Sc2Ti2BiSb (scandium titanium bismuth antimonide) (space group Cmmm) was studied in r²SCAN+SOC (remark: doubtful: it includes the strain energy of another functional's geometry), where its formation energy equals -0.63 eV/atom.
Within v2-sregTM, intermetallic Ti6IrCu (space group Pm-3) is found to have a density of states within about 0.2 eV of the Fermi level of 1.374 states/eV per atom.
GeSiCSn (space group I212121) (-1% uniaxial strain along [010]) was studied in DFT-HSE06, where its theoretical band gap equals 0.94 eV.
ordered WS1.5Se0.5 (space group Cm) (-1.2% biaxial strain in the (100) plane) was studied in SevenNet-0+D3(BJ) (machine-learned potential), where its energy relative to the unstrained cell equals 4.308 meV/atom and its mean in-plane stress, positive in tension equals -3.263 GPa.
MgLaIrGe2 (space group I-4m2) (+2.4% uniaxial strain along [001]) was studied in DFT-r2SCAN, where its density of states within about 0.2 eV of the Fermi level equals 0.430 states/eV per atom, its energy relative to the unstrained cell equals 4.743 meV/atom and its uniaxial stress, positive in tension equals 3.151 GPa.
When unstrained MgNa4Si2Se6 (monoclinic, C2) is measured, the band gap is 2.85 eV. Within B1WC, MgNa4Si2Se6 (space group C2) (-3% uniaxial strain along [100], other dimensions held) is found to have a theoretical smallest direct gap of 3.805 eV.
Within DFT-HSE06, Sr2CaBi2 (space group Cmc21) (+3% biaxial strain in the (001) plane) is found to have a theoretical band gap of 0.31 eV.
Within DFT-r2SCAN, intermetallic Pt2Ag (space group Cmmm) is found to have a volume of 15.8 Å³/atom.
Ta2Mo2S3Te5 (space group P3m1) was studied in PBEsol+SOC, where its density of states within about 0.4 eV of the Fermi level equals 0.452 states/eV per atom, its largest spin moment on one atom equals 0.058 μB and its largest orbital moment on one atom, in size equals 0.010 μB.
Within WC, intermetallic Ti3Ga (space group I4/mmm) is found to have a density of states within about 0.2 eV of the Fermi level of 0.956 states/eV per atom and a mean Fermi velocity of 2.529 10⁵ m/s.
Within DFT-r2SCAN, intermetallic Ag8Cu (space group C2/m) (+1.5% biaxial strain in the (100) plane) is found to have a longest distance from Cu to its first shell of neighbours of 3.100 Å and a strain normal to the (100) plane of -1.383 %.
Within DFT-HSE06, BaLi4Sb2 (barium lithium antimonide) (space group R-3m) is found to have a theoretical smallest direct gap of 1.681 eV and a median energy of the optical transitions of 3.906 eV.
Within DFT-PBEsol, intermetallic HfZnBi (space group I4/mmm) (+4.5% shear strain between [110] and [001]) is found to have a density of states within about 0.2 eV of the Fermi level of 0.452 states/eV per atom, an energy relative to the unstrained cell of 5.083 meV/atom and a shear stress of 1.660 GPa.
Pb4ZnS2Se3 (space group I-4m2) was studied in DFT-r2SCAN, where its density equals 5.898 g/cm³, its mean distance to the nearest neighbour equals 2.768 Å, its lattice constant a equals 4.393 Å, its lattice constant c equals 34.86 Å and its mean distance from the Pb site to its 4 nearest neighbours equals 2.916 Å.
ordered InBr0.8I0.2 (space group C2/m) was studied in WC (remark: doubtful), where its hole mass (harmonic mean over directions) equals 0.229 m_e.
Within OFR2, Y2N3 (space group P-3m1) is found to have a density of states within about 0.2 eV of the Fermi level of 1.250 states/eV per atom.
Ge3SiC (space group Cm) was studied in DFT-r2SCAN, where its density of states within about 0.2 eV of the Fermi level equals 0.029 states/eV per atom.
In experiments on Xe (fcc, Fm-3m) at ambient pressure, the band gap is 9.3 eV. Within LDA+SOC, Xe (space group Fm-3m) (at 4 GPa) is found to have a theoretical smallest direct gap of 5.529 eV.
KNp2Te6 (potassium neptunium telluride) (space group Immm) was studied in DFT-PBEsol, where its magnetic moment equals 0.72 μB/atom.
Within r²SCAN+rVV10, Ni2W2S3Se5 (space group P3m1) is found to have a formation energy of -0.40 eV/atom.
AuRhO2 (gold rhodium oxide) (space group R-3m) (+5.4% shear strain between [1-100] and [0001]) was studied in TASK, where its hole mass (harmonic mean over directions) equals 1.788 m_e and its median energy of the optical transitions equals 3.897 eV.
Within HISS+SOC, C6ClI2N3O6 (space group C2) is found to have a theoretical smallest direct gap of 3.416 eV.
PtS2F2 (space group C2/m) (at 1.5 GPa) was studied in r²SCAN-L, where its density of states within about 0.2 eV of the Fermi level equals 0.440 states/eV per atom.
RbAgCdS2 (space group P2/c) was studied in PET-OMAD-S (machine-learned potential), where its shear modulus (Hill average) equals 5.59 GPa, its Young's modulus (Hill average) equals 15.32 GPa, its Poisson's ratio (Hill average) equals 0.370, its longitudinal speed of sound in a polycrystal equals 2.395 km/s, its transverse speed of sound in a polycrystal equals 1.088 km/s and its elastic Debye temperature equals 123.3 K.
Measurements on unstrained V3Sn (Pm-3n) find a band gap of 0 eV (a metal, no gap). A15 V3Sn (space group Pm-3n) (-1% biaxial strain in the (111) plane) was studied in HSE12s, where its theoretical band gap equals 0.00 eV.
Pd2Se3 (palladium selenide) (space group R-3m) (at 3 GPa) was studied in HSEsol, where its density of states within about 0.2 eV of the Fermi level equals 0.421 states/eV per atom.
Within mBEEF, intermetallic Mo2PtCo5 (space group Amm2) is found to have a volume of 11.9 Å³/atom.
Within r²SCAN+rVV10, GaCdCo2Ir2Ti2 (space group P-4m2) (on the lattice of Ti2Ir2Co2ZnGa) is found to have a density of states within about 0.2 eV of the Fermi level of 0.334 states/eV per atom, a spin polarisation near the Fermi level of 60.07 % and a largest spin moment on one atom of 1.090 μB.
C7H3F2P (space group P21/m) was studied in r²SCAN+D3(BJ), where its shear modulus (Hill average) equals 3.00 GPa, its Young's modulus (Hill average) equals 7.99 GPa and its Poisson's ratio (Hill average) equals 0.333.
MgBa2SeO6 (space group Fm-3m) was studied in DFT-PBEsol, where its formation energy equals -2.12 eV/atom.
Within DFT-PBEsol, NaAg3HfS4 (space group P-43m) is found to have a lattice constant a of 6.017 Å, a density of 4.980 g/cm³ and a mean distance to the nearest neighbour of 2.494 Å.
B5AlN4P2 (space group R3) (+1% biaxial strain in the (0001) plane) was studied in TASK, where its hole mass (harmonic mean over directions) equals 0.667 m_e.